Cs15RbSn8Br12Cl36 [Pmm2] by r2SCAN => V/N 33.1 Å³ per atom
La2Ir2O7 [Fd-3m] by r2SCAN => V/N 13.1 Å³ per atom
monoclinic Ca<sub>2</sub>CdBi<sub>2</sub> [Pm, #6] by r2SCAN => V/N 31.3 Å³ per atom
cubic Gd<sub>3</sub>PS<sub>3</sub> [Pm-3m, #221] by r2SCAN => V/N 25.2 Å³ per atom
monoclinic TlPF<sub>6</sub> [C2/c, #15] by r²SCAN+rVV10 => V/N 14.2 Å³ per atom; vs experiment: TlPF6 (Pa-3): volume = 15.64 Å³/atom (diffraction)
Eu2SiO4 [P21/c] by r2SCAN => V/N 13.8 Å³ per atom; vs experiment: Eu2SiO4 (Pnma): volume = 14.10 Å³/atom (diffraction)
HfIr [Cmcm] by r2SCAN => V/N 17.8 Å³ per atom
orthorhombic VF<sub>2</sub> [Pmn2<sub>1</sub>, #31] by r²SCAN+U => V/N 12.7 Å³ per atom; vs experiment: VF2 (P42/mnm): volume = 12.44 Å³/atom (diffraction)
orthorhombic BiSbS<sub>3</sub> [Pnma, #62] by r²SCAN+rVV10 => V/N 24.8 Å³ per atom
Ba6Pt2TlBi [Amm2] by r²SCAN+rVV10 => V/N 40.4 Å³ per atom
tetragonal Cu<sub>3</sub>InS<sub>4</sub> [I-42m, #121] by r²SCAN+rVV10 => V/N 18.9 Å³ per atom
monoclinic NbTeS<sub>4</sub> [P2<sub>1</sub>/c, #14] by vdW-DF3-opt2 => V/N 24.9 Å³ per atom
tetragonal PbSnO<sub>2</sub> [P4mm, #99] by r2SCAN => V/N 19.2 Å³ per atom
monoclinic La<sub>2</sub>GaN<sub>3</sub> [C2/c, #15] by r2SCAN => V/N 15.6 Å³ per atom
monoclinic NiReO<sub>4</sub> [P2/c, #13] by r2SCAN => V/N 10.4 Å³ per atom
rhombohedral ZnNi(BO<sub>3</sub>)<sub>2</sub> [R-3, #148] by r2SCAN => V/N 8.5 Å³ per atom
monoclinic Cu<sub>2</sub>TiO<sub>4</sub> [C2/m, #12] by r2SCAN => V/N 10.8 Å³ per atom
monoclinic Pd<sub>5</sub>Au<sub>2</sub>O<sub>8</sub> [Cc, #9], treated as non-magnetic by r2SCAN => V/N 13.2 Å³ per atom
trigonal SrMgIr<sub>2</sub>O<sub>6</sub> [P-31m, #162] by r2SCAN => V/N 13.8 Å³ per atom
monoclinic Al<sub>2</sub>TiO<sub>5</sub> [C2/c, #15] by HSE06 => V/N 9.3 Å³ per atom
hexagonal Cu<sub>3</sub>CoAl<sub>2</sub>O<sub>6</sub> [P6<sub>3</sub>/mcm, #193] by r²SCAN+U => V/N 9.9 Å³ per atom
orthorhombic Zn<sub>10</sub>Ni<sub>3</sub>O<sub>16</sub> [Pmn2<sub>1</sub>, #31] by r²SCAN+U => V/N 10.1 Å³ per atom
orthorhombic Rb<sub>2</sub>As<sub>3</sub> [Fddd, #70] by HSE06 => V/N 36.5 Å³ per atom
tetragonal TiNiPb [P-4m2, #115] by PBEsol => V/N 17.7 Å³ per atom